{"formula": "wurtzite-derived zinc silicon nitride", "case": "neutral Zn vacancy, zinc-rich environment", "xc": "r²SCAN+rVV10", "energy of formation [eV]": 5.4}
{"formula": "CaLaCrVO6", "sg": "Pc", "xc": "r²SCAN+U", "G [GPa]": 97, "E-modulus [GPa]": 249}
{"formula": "RbBiTe2", "sg": "R-3m", "case": "(10-14) surface", "xc": "band alignment in G0W0 (on r²SCAN's bands)", "G0W0 ionization potential [eV]": 5.48, "electron affinity χ of the lowest-energy surface from G_0W_0 [eV]": 3.71}
{"formula": "UVC2", "sg": "Pnma", "xc": "r2SCAN meta-GGA", "net spin moment [Bohr magnetons per atom]": 0.0}
{"formula": "Pt31RhS32", "sg": "Immm", "xc": "r2SCAN meta-GGA", "net spin moment [Bohr magnetons per atom]": 0.0}
{"formula": "Li2BaMg2Si2", "sg": "R-3m", "xc": "r²SCAN+rVV10", "atomic volume [A^3/atom]": 22, "measured": "volume 22.52 Å³/atom (293 K, diffraction)"}
{"formula": "LiSnF5", "sg": "C2/c", "xc": "r2SCAN meta-GGA", "compression modulus [GPa]": 20}
{"formula": "K2MgTe2", "sg": "Ibam", "xc": "r2SCAN meta-GGA", "electronic contribution to the dielectric constant from r2SCAN": 3.96}
{"formula": "KTh2V3O12", "sg": "C2/c", "xc": "r²SCAN+U", "net spin moment [Bohr magnetons per atom]": 0.0}
{"formula": "Dy3Cu7Si4", "sg": "C2/m", "xc": "r2SCAN meta-GGA", "remark": "4f moments left out", "net spin moment [Bohr magnetons per atom]": 0.0}
{"formula": "CoNiSi4", "sg": "P4/mmm", "xc": "r2SCAN meta-GGA", "mean energy for a set of vacant lattice sites [eV]": 1.94}
{"formula": "AgPbBr3", "sg": "Cmcm", "xc": "r²SCAN+rVV10", "net spin moment [Bohr magnetons per atom]": 0.0}
{"formula": "Fe2Co2Al (110)", "sg": "I4/mmm", "xc": "learned potential, on a structure that it relaxed and DFT didn't", "adsorption energy of OH predicted by a machine-learned interatomic potential on its own optimized structure, with no DFT optimization [eV]": -0.81, "adsorption energy of H2O predicted by a machine-learned interatomic potential on its own optimized structure, with no DFT optimization [eV]": -0.43, "E_ads(OH) − E_ads(H2O) (MLIP energies, MLIP-relaxed geometry, no DFT relaxation) [eV]": -0.38}
{"formula": "Be15FeO16", "sg": "Cm", "xc": "PBE0", "calculated band-gap energy [eV]": 4.7}
{"formula": "LiCu2P2", "sg": "I4/mmm", "xc": "r2SCAN meta-GGA", "atomic volume [A^3/atom]": 14, "measured": "volume 14.43 Å³/atom (diffraction)"}
{"formula": "Fe6ZnInN2", "sg": "Fm-3m", "xc": "DFT (PBEsol)", "formation enthalpy [eV atom⁻¹]": -0.2}